Task: estimate the LAK result for strontianite (SrCO3).
Answer: lattice constant a 6.036 Å, lattice constant b 5.122 Å and lattice constant c 8.468 Å
Measurements on it find a = 6.02, b = 5.093, c = 8.376 Å (diffraction, on the paper's own axes).

Q: What does HSEsol give for B3 MgS?
A: The energy of formation is -1.57 eV/atom.
When MgS (rocksalt, Fm-3m) is measured, the formation enthalpy is -347.2 kJ/mol (298 K).

Q: What does BLYP give for parawollastonite-type CdSiO3?
A: The calculated band gap is 2.50 eV.
Experiment gives it a band gap of 5.1 eV (powder, 10 K, synchrotron UV-VUV luminescence excitation edge).

Task: estimate the revPBE result for hexagonal In3 Lu5 (P6_3/mcm).
Answer: volume 28.0 Å³/atom

Q: What does r2SCAN+rVV10 give for Al1 As1?
A: The bulk modulus is 78 GPa.
In the lab, it shows a bulk modulus of 77.2 GPa.

Q: What does r2SCANh give for rock-salt LaS (Fm-3m)?
A: The energy of formation is -2.47 eV/atom.
Measurements on it find a formation enthalpy of -456 kJ/mol (298 K).

Q: What does r2SCAN+D4 give for filled skutterudite LaFe4Sb12?
A: The bulk modulus is 78 GPa.
When LaFe4Sb12 (Im-3) is measured, the bulk modulus is 88.9 GPa (polycrystal, experimental value quoted from Recknagel et al.).

Q: What does r2SCANh give for hexagonal Ba4 Cl2 Ge3 S9 (P6_3)?
A: The volume is 28.6 Å³/atom.
Experiment gives it a volume of 27.96 Å³/atom (293 K, diffraction).

Q: What does PBE0 give for orthorhombic Ge1 P4 Rb4 Se12 (Pca2_1)?
A: The lattice constant a is 14.826 Å, the lattice constant b is 7.595 Å and the lattice constant c is 24.769 Å.
Measurements on Ge1 P4 Rb4 Se12 (Pca21) find a = 14.188, b = 7.357, c = 24.291 Å (293 K, diffraction, on the paper's own axes).

Task: estimate the MS2 result for berthierite (FeSb2S4).
Answer: net moment 0.00 μB/atom

Q: What does vdW-DF3-opt2 give for chalcopyrite CuAlS2?
A: The lattice constant a is 5.302 Å and the lattice constant c is 10.501 Å.
In experiments on it, a = 5.323 Å.

Q: What does MS2 give for rock-salt YN?
A: The volume is 14.6 Å³/atom.
Experimentally, it has a volume of 14.65 Å³/atom (diffraction).